Q: What does non-SCC DFTB (tight binding) give for orthorhombic tridymite (SiO2) in No. 20 (+2% biaxial strain in the (001) plane, other dimensions held)?
A: The strain energy per atom is 2.664 meV atom⁻¹ and the average in-plane stress (tensile positive) is 1.552 GPa.

Experimentally, SrMnO3 (4H hexagonal perovskite, P63/mmc) has a band gap of 2.5 eV (film, UV-Vis transmission).
Q: What does PBEsol+U give for SrMnO3 in No. 194?
A: The theoretical VBM–CBM gap is 1.55 eV.

Measurements on unstrained SiC (4H, P63mc) find a band gap of 3.23 eV (300 K).
Task: estimate the WC result for 4H-SiC in No. 186 (+2.4% biaxial strain in the (0001) plane).
Answer: theoretical VBM–CBM gap 1.97 eV

Task: estimate the PBE result for Cd2HgSeTe2 in No. 156.
Answer: formation enthalpy -0.40 eV/atom

Q: What does PBE give for Re3FeAs10 in No. 2?
A: The unit-cell parameter a is 7.857 Å, the unit-cell parameter b is 8.732 Å and the unit-cell edge length c is 8.777 Å.

Q: What does HSEsol give for Al3As2Sb in No. 119 (on the lattice of Ga3As2Sb)?
A: The theoretical VBM–CBM gap is 1.76 eV.

When YPd3 (Pm-3m) is measured, the formation enthalpy is -316 kJ/mol (give or take 0.067, by direct synthesis calorimetry).
Task: estimate the PBEsol result for L12 YPd3.
Answer: formation enthalpy -0.86 eV/atom

Task: estimate the PBEsol result for ordered TlMg0.5Zn0.5H3 in No. 225.
Answer: unit-cell parameter a 7.813 Å, volumetric mass density 7.027 g/cm3, nearest-neighbor distance averaged over all atoms 2.054 Å, shortest Tl nearest-neighbour distance 2.764 Å and distance from thallium to the furthest atom in its first coordination sphere 2.764 Å

Q: What does r2SCAN give for Ba4V6MoO16 in No. 42?
A: The net magnetic moment μ is 0.00 μ_B/atom.

Q: What does PBE give for FeB-type TiSi in Pnma (-2% uniaxial strain along [100])?
A: The volume per atom is 14.8 A^3/atom.

Q: What does PET-OMAD-S (machine-learned potential) give for PdCo2Si6 in P-3m1 (-3% biaxial strain in the (10-10) plane)?
A: The strain energy per atom is 17.05 meV atom⁻¹ and the average in-plane stress (tensile positive) is -6.476 GPa.

Task: estimate the PBEsol result for a sheet of GeBi2Te4 (remark: doubtful).
Answer: VBM depth below vacuum 5.22 eV

Q: What does WC give for TlInS2-III?
A: The lowest Γ-point phonon frequency excluding acoustic modes (imaginary reported as negative) is 35.93 1/cm.

Task: estimate the vdW-DF-cx result for Mo6TlTe8 in R-3 (on the lattice of Mo6TlSe8).
Answer: theoretical VBM–CBM gap 0.00 eV

As measured, unstrained ZnTe (zinc blende, F-43m) has a highest zone-centre phonon of 177 cm⁻¹ (single crystal, 300 K, off-resonance Raman).
Task: estimate the PBEsol result for wurtzite ZnTe in No. 186 (-3% uniaxial strain along [0001], other dimensions held) (remark: without LO-TO splitting).
Answer: ω_max(Γ) 197 1/cm

Q: What does r2SCAN0 give for GeSi2O6 in C2?
A: The theoretical smallest direct gap is 8.079 eV.

Q: What does LDA give for TiNbCo4 in Pmma?
A: The net magnetic moment μ is 0.00 μ_B/atom.

Task: estimate the LDA result for WGeSiO6 in P2.
Answer: theoretical smallest direct gap 3.096 eV

Task: estimate the PBE result for B2 MgLa (-2% biaxial strain in the (001) plane) (remark: without LO-TO splitting).
Answer: ω_max(Γ) 198 1/cm

Task: estimate the r2SCAN result for CuH2N in No. 82 (at 2 GPa).
Answer: electron effective mass 1.49 m_e

Q: What does PBE give for a 2D form of ordered Zr0.5Ti0.5SnS4 (+0.75% biaxial strain in its plane)?
A: The electron effective mass is 0.99 m_e.

In the lab, unstrained NiCr2O4 (Fddd) shows an ordered moment of 1.83 μB (for Ni, 2 K, neutron powder diffraction).
Q: What does PBEsol give for nichromite (NiCr2O4) (+4.5% biaxial strain in the (001) plane)?
A: The mean density of states in a window of roughly ±0.4 eV centred on E_F is 0.500 states/eV per atom, the electron spin polarization in an energy window around E_F is 98.61 %, the largest single-site spin moment (m_max) is 2.670 μB, the strain energy per atom is 22.56 meV atom⁻¹ and the average in-plane stress (tensile positive) is 9.233 GPa.

Q: What does r2SCAN give for cubic PbTiO3 (started as Pm-3m)?
A: The energy difference ΔE with respect to the P4mm phase is 21.34 meV atom⁻¹.

Measurements on unstrained Mn2AlB2 (Cmmm) find an ordered moment of 0.71 μB (for Mn, 1.6 K, neutron powder diffraction).
Q: What does PBE give for Mn2AlB2 MAB phase in Cmmm (-2.4% uniaxial strain along [100])?
A: The mean density of states in a window of roughly ±0.2 eV centred on E_F is 0.487 states/eV per atom, the electron spin polarization in an energy window around E_F is 41.97 %, the largest single-site spin moment (m_max) is 0.470 μB, the strain energy per atom is 5.722 meV atom⁻¹ and the longitudinal stress in uniaxial tension (+) or compression (−) is -8.548 GPa.